{"compound": "HfMoFe2Sb2", "space_group": "R3m", "method": "PBEsol", "bulk modulus [GPa]": 173}
{"compound": "caesium silver indium chloride double perovskite", "method": "PBEsol", "volume [Å³ per atom]": 28, "expt.": "volume 28.68 Å³/atom (213 K, diffraction)"}
{"compound": "TiVC2(10-10) surface", "space_group": "R-3m, no. 166", "system": "5.2 Å thick film", "method": "r²SCAN", "work function [eV]": 4.1}
{"compound": "TiSn2S6", "space_group": "C2/m, no. 12", "system": "sheet, 2L", "method": "PBE+D3(BJ)", "hole mass (harmonic mean over directions) [m_e]": 0.340}